Computed values

We ran DFT-HSE06 on Ni replacing Pd (NiPd) (next to 4 Hf and 8 Pd) in Pd6HfSc (P4/mmm) (1 in 24) and found that its substitutional energy is 0.89 eV.
We ran vdW-DF2 on a 2D slab of AsP (P2_1/m) (4 layers) and found that its ionisation energy is 4.98 eV.
We ran vdW-DF on a film with its surfaces parallel to the (001) planes of NiCo (about 8 Å thick ({10-11} on the underlying hexagonal axes), with Fe for the outermost Co) and found that its net spin moment is 1.44 μ_B/atom.
We ran HSE06+D3(BJ) on a neutral missing Pt atom (VPt) (site 4 of 4) in Pt4HfSe9Te (P3m1) (45-atom cell) and found that its density of states within about 0.4 eV of the Fermi energy is 0.230 states/eV per atom.
We ran OFR2 on Mo replacing Nb (MoNb) in Ru3Nb2Ca (P4/mmm) (1 in 8) and found that its density of states within about 0.4 eV of the Fermi energy is 0.843 states/eV per atom.
When the (10-10) ZnLaMg surface (P-62m) (19.1 Å film) is calculated with DFT-r2SCAN, the average nearest-neighbor distance is 2.947 Å, the z_max − z_min of the slab's atomic positions is 18.02 Å and the min. internuclear distance is 2.792 Å.
When a film with its surfaces parallel to the (110) planes of AlPt2Ti (about 8 Å thick, with Sn for the outermost Al) is calculated with DFT-HSE06, the WF is 4.39 eV.
When InGa3Se4 (Pm-3m) is calculated with rSCAN (remark: doubtful: it includes the strain energy of another functional's geometry), the excess enthalpy over a mechanical mixture of Fm-3m InSe and Fm-3m GaSe is 17.29 meV per atom.
When Sn2Hf3Se5Te5 (P1) is calculated with rev-vdW-DF2, the density of states within about 0.4 eV of the Fermi energy is 0.236 states/eV per atom.
We ran r²SCAN+rVV10 on InCuSiSe4 (I-4) and found that its computed maximum bandgap in the neighbourhood of the Fermi energy is 1.449 eV and its computed electronic gap between occupied and empty levels is 1.449 eV.
We ran DFT-PBEsol on the (100) surface of V3C (Pmmn) (8.3 Å film) and found that its WF is 4.53 eV.
When the (100) Ag2MgGeS4 surface (I-4) (8.5 Å film) is calculated with vdW-DF3-opt2, the electron affinity is 4.84 eV.
We ran DFT-HSE06 on a film with its surfaces parallel to the (110) planes of Zn2HfSc (about 9 Å thick, with Y for the outermost Hf) and found that its computed band gap is 0.00 eV.
When a neutral missing Pd atom (VPd) (next to 6 Cu and 6 Pd) in Cu4Pd5 (I4/mmm) (27-atom cell, Cu-rich) is calculated with DFT-PBEsol, the E_form is 1.30 eV.
We ran DFT-HSE06 on the (110) surface of ScRu2Bi (Fm-3m) (9.1 Å film) and found that its computed band gap is 0.00 eV.
When the (100) surface of Mg2SnSiP4 (I-4) (5.8 Å film) is calculated with DFT-HSE06, the computed band gap is 1.51 eV.
We ran DFT-r2SCAN on the (110) BiSnInMg surface (P4mm) (14.6 Å film) and found that its computed band gap is 0.00 eV.
We ran DFT-r2SCAN on a neutral Ti-on-Ta antisite (6-fold site) in Ti3Ta3Si4 (C2) (30-atom cell, from the pure elements) and found that its E_form is -0.26 eV.
When a neutral P antisite on the Nb site (PNb) in RhNbP (Pnma) (24-atom cell, from the pure elements) is calculated with DFT-PBEsol, the E_form is 2.18 eV.
We ran DFT-PBEsol on AlIrBaO6 (P312) and found that its minimum optical phonon frequency ω_min at the Γ point (imaginary modes negative) is 82.75 1/cm.
When the (11-20) facet of Ca2NH (calcium nitride hydride) (R-3m) (10.6 Å film) is calculated with DFT-HSE06, the computed band gap is 1.98 eV.
We ran rVV10 on GeBi2S2Te2 (R3m) and found that its formation enthalpy is -0.29 eV per atom.
We ran DFT-PBEsol on Ca replacing Ta (CaTa) in TaSi2 (tantalum disilicide) (P3_112) (1 in 9) and found that its substitutional energy is 2.59 eV.
When CsH2N (P1) is calculated with DFT-PBEsol, the lattice parameter a is 4.180 Å, the lattice parameter b is 4.491 Å and the cell parameter along the c axis is 4.519 Å.
When the (110) Al2CuRu surface (Fm-3m) (4.2 Å film) is calculated with rev-vdW-DF2, the computed band gap is 0.00 eV.
When Cd2Sn2P3Sb (C2) is calculated with DFT-r2SCAN, the electron band mass is 0.04 m₀.
We ran DFT-HSE06 on the (001) facet of FeAl (iron monoaluminide) (Imma) (16.3 Å film) and found that its computed band gap is 0.00 eV. Experimentally, bulk FeAl (Pm-3m) has a band gap of 0 eV (metallic, no gap).
When a neutral missing Ba atom (VBa) (site 2 of 2) in Fe2ScBa3O9 (P-3m1) (30-atom cell) is calculated with rMS-RPBEl, the density of states within about 0.4 eV of the Fermi energy is 0.215 states/eV per atom, the DOS spin polarization near E_F is -47.58 %, the total magnetic moment per cell is 12.01 Bohr magnetons and the largest local magnetic moment (spin contribution) is 2.311 Bohr magnetons.
When S replacing O (SO) in 3R-AgScO2 (1 in 26) is calculated with HSEsol, the computed maximum bandgap in the neighbourhood of the Fermi energy is 3.534 eV and the computed electronic gap between occupied and empty levels is 3.534 eV. In experiments on undoped AgScO2 (R-3m), the optical gap is 3.8 eV (powder, diffuse reflectance).
We ran r²SCAN+D3(BJ)-ATM on N replacing O (NO) (next to 2 Ge and 1 Hf) in SnHfGe2O8 (Cmmm) (1 in 32) and found that its total magnetic moment per cell is 1 Bohr magnetons and its largest local magnetic moment (spin contribution) is 0.734 Bohr magnetons.
We ran revTPSS on the (001) PtSbAs surface (P2_13) (15.6 Å film) and found that its WF is 4.91 eV.
We ran HSE06+D3(BJ) on a sheet of FeTaTe3 (P21/m) (2 layers) and found that its density of states within about 0.2 eV of the Fermi energy is 0.256 states/eV per atom and its largest local magnetic moment (spin contribution) is 2.911 Bohr magnetons.